Computed values

Experiment gives Cd0.5Zn0.5S0.5Se0.5 (wurtzite, P63mc) a band gap of 2.43 eV (film, 300 K, optical transmission). GGA-PBEsol gives a gallium substitutional on zinc (site 2 of 3) in orthorhombic CdZnSSe in Pmm2 (1 out of 6) a calculated largest gap near EF of 0.683 eV and a calculated E_LUMO − E_HOMO of 0.000 eV.